1. C5H4N2O2 in P21/m, #11: optB88-vdW volume 10 Å³/atom [experiment: volume 10.17 Å³/atom (293 K, diffraction)]
2. PbCdSn2Se4 in Imma, #74: PET-MAD-S 1.6 (machine-learned potential) volume 27 Å³/atom
3. Ge4SeTe3 in Cm, -3.6% biaxial strain in the (001) plane: DFT (PBEsol) volume 24 Å³/atom
4. Sn2In2Te5 in P-3m1, #164: r²SCAN+rVV10 (remark: doubtful: two programs disagree under rev-vdW-DF2) volume 32 Å³/atom
5. La4AgS7 in C2/m: DFT (r2SCAN) volume 25 Å³/atom
6. Ir2AgRu4 in Imm2, at 4 GPa: DFT (PBEsol) volume 14 Å³/atom
7. Mg2LaSi2 in P4/mmm, #123: DFT (r2SCAN) volume 22 Å³/atom
8. silicon(IV) selenide (SiSe2) in C2/c, #15: MACE-MPA-0 (machine-learned potential) volume 28 Å³/atom [experiment: SiSe2 (Ibam): volume 28.28 Å³/atom (diffraction)]